Y2C electride in R-3m, (11-20) surface, 7.2 Å film by r2SCAN meta-GGA -> work function Φ 2.8 eV; vs experiment: Y2C (R-3m): work function = 2.9 eV (polycrystal, photoelectron spectroscopy)
GeSiO4 in P-421m, (001) surface, 11.2 Å film by GGA-PBEsol -> electron affinity (EA) 5.4 eV
ZrWSi4 in F222 by GGA-PBE -> DOS within ~0.4 eV of EF 0.315 states/eV per atom
3C-carborundum, (110)-oriented surface, d_slab = 4.6 Å, hydrogen termination by GGA-PBE -> ionization potential 5.2 eV
NbW2MoSe8 in Pmm2 by r2SCAN+rVV10 -> unit-cell edge length a 3.348 Å, lattice parameter b 13.02 Å, c-axis length 5.799 Å
Pd2SiGe in Pmc2_1, Bi_Ge, 12.5% Bi-doped by r2SCAN meta-GGA -> unit-cell edge length a 3.530 Å, lattice parameter b 6.279 Å, c-axis length 5.741 Å, average nearest-neighbor distance at the 8-coordinate dopant site 2.796 Å, change in cell volume per atom 2.783 %
Y2ZnS4 in Fd-3m, neutral Y-on-Zn antisite, 28-atom cell, from the pure elements by GGA-PBEsol -> formation energy E_f -2.4 eV
Nb2GaC in P63/mmc, (10-10) surface, 13.4 Å film by DFT-LDA -> average nearest-neighbor distance 2.279 Å, z_max − z_min of the slab's atomic positions 12.11 Å, minimum atomic pair distance r_min 2.085 Å
Ga4SbP3 in P-43m by MACE-MPA-0 (machine-learned potential) -> volume per atom 23 Å³/atom
Nb2Mo3 in C2/m, (100)-oriented surface, 13.0 Å thick film by r2SCAN+rVV10 (remark: doubtful: it includes the strain energy of another functional's geometry) -> surface energy per unit area 3.4 J/m²
MgBrI, S_I in a sheet, 1 out of 12 by revPBE+D3(BJ) -> energy of substitution 1.8 eV
W2S3Se in P3m1, As_S (site 2 of 3), 1 out of 12 by rev-vdW-DF2 -> unit-cell edge length a 3.218 Å, c-axis length 12.46 Å, average nearest-neighbor distance at the 3-coordinate dopant site 2.534 Å, change in cell volume per atom 0.121 %
Ba2ZrSnO6 in P4/mmm by HSE06@PBE -> calculated VBM–CBM gap 5.2 eV; vs experiment: BaZr0.5Sn0.5O3 (alloy, Pm-3m): band gap = 4.2 eV (UV-vis diffuse reflectance at room temperature)
Ga6AlAs7 in Cm by GGA-PBEsol -> unit-cell edge length a 6.940 Å, lattice parameter b 4.007 Å, c-axis length 23.00 Å
argutite (germanium(IV) oxide), (100)-oriented surface, 13.3 Å thick film by GGA-PBEsol -> electron affinity (EA) 6.3 eV
1T-tantalum(IV) selenide by optB88-vdW (remark: doubtful: it includes the strain energy of another functional's geometry) -> formation energy -0.8 eV atom⁻¹
BaSrHfTiO6 in Pmm2 by GGA-PBEsol (remark: doubtful: the cell and its end members may not have kept one structure) -> alloy formation enthalpy from the Cm parent compounds BaSrTi2O6 and BaSrHf2O6 7.769 meV/atom
CuNi3, (111) film, about 8 Å thick by GGA-PBEsol -> DOS within ~0.2 eV of EF 1.362 states/eV per atom, DOS spin polarization near EF -67.60 %, maximum spin magnetic moment on a single atom 0.534 μB
elemental chromium (Cr), (111) surface slab, ca. 7 Å thick, outermost chromium exchanged for manganese by GGA-PBEsol (remark: doubtful) -> average nearest-neighbor distance 2.386 Å, out-of-plane distance between the outermost atoms 6.389 Å, nearest-neighbor distance between a substituted site and the rest of the film 2.376 Å
body-centered cubic gold by r2SCAN meta-GGA -> calculated VBM–CBM gap 0.0 eV; vs experiment: Au (Fm-3m): band gap = 0 eV (a metal, no gap)
InScO3 in C2/m by GGA-PBE -> calculated VBM–CBM gap 2.7 eV
Sn3MgO4 in Amm2, nanosheet, layer count 1 by PBE+D3(BJ) -> calculated smallest direct gap 2.755 eV
hexagonal-diamond germanium in P6_3/mmc, (10-11)-oriented surface, d_slab = 14.0 Å, hydrogen termination by GGA-PBE -> electron affinity (EA) 3.9 eV
AuCu in P-6m2 by WC (remark: doubtful) -> DOS within ~0.4 eV of EF 0.262 states/eV per atom